Simulation summary

Formula & Space group & Case & Theory & Cell volume per atom [Å^3/atom] & experiment \\
\hline
Ca2Pt2GaSn3 & Cm & at 1 GPa & DFT-r2SCAN & 21.6 & - \\
CrPt$_5$ & P4/mmm & - & WC & 14.5 & - \\
ZrSn$_2$PtS$_8$ & P3m1 & - & rev-vdW-DF2 & 21.7 & - \\
TaMoN & P4/nmm & pressurized to 3 GPa & DFT-r2SCAN & 12.3 & TaMoN (P4/nmm) at ambient pressure: volume = 12.34 Å³/atom (diffraction) \\
Ti$_2$InN & P6$_3$/mmc & +0.8% biaxial strain parallel to (10$\bar{1}$0) & PET-MAD-S 1.6 (machine-learned potential) & 14.6 & - \\
SiC & P3m1 & - & MEAM (force field) & 10.4 & SiC (R3m): volume = 10.35 Å³/atom (diffraction) \\
Sn$_2$Te$_2$Se & Cmc2$_1$ & - & DFT-PBEsol & 29.0 & - \\
CCl$_3$F$_3$Ge & C2/m & uniaxial strain ε = +3% along [100] & SevenNet-l3i5+D3(BJ) (machine-learned potential) & 22.5 & - \\
Ag$_3$PSe$_4$ & Pmn2$_1$ & - & DFT-r2SCAN & 24.3 & - \\
Pb5CdSe6 & P-3m1 & at 2 GPa & DFT-r2SCAN & 27.4 & - \\
C$_{10}$H$_{10}$CuN$_2$S$_8$ & P$\bar{1}$ & - & r²SCAN+D3(BJ) & 12.8 & - \\
In5BAs6 & Pm & - & DFT-PBEsol & 25.3 & - \\
C$_4$H$_{10}$Te & P1 & - & rVV10 & 9.8 & - \\
NiAu$_8$In$_5$ & Amm2 & - & DFT-r2SCAN & 18.8 & - \\
TiMoTaC$_3$ & P3m1 & uniaxial strain ε = -2% along [0001] & MACE-MPA-0 (machine-learned potential) & 10.5 & - \\
W3BC3 & Imm2 & - & DFT-r2SCAN & 10.1 & - \\
Pt$_3$ZnSb$_2$ & Cmcm & - & DFT-PBEsol & 19.1 & - \\
ordered Mg$_{0.5}$Zn$_{0.5}$O & P3m1 & uniaxial strain ε = -1.5% along [11$\bar{2}$0] & rigid-ion Morse (force field) & 11.8 & - \\
ZrMoSi & Pnma & +0.75% biaxial strain parallel to (001) & DFT-PBEsol & 16.7 & - \\
Zr3ReAl3Si2 & P-62m & - & DFT-r2SCAN & 17.3 & - \\
C$_{14}$H$_{20}$AuF$_{12}$N$_2$O$_2$ & P2/c & - & r²SCAN+D3(BJ) & 9.6 & - \\
ordered W$_{0.75}$Mo$_{0.25}$O$_3$ & I4mm & - & DFT-r2SCAN & 14.0 & - \\
LiGeBiS$_3$ & P3m1 & - & DFT-r2SCAN & 21.3 & - \\
Ti$_2$MnRh$_2$NiGa$_2$ & P$\bar{4}$m2 & - & DFT-r2SCAN & 13.2 & - \\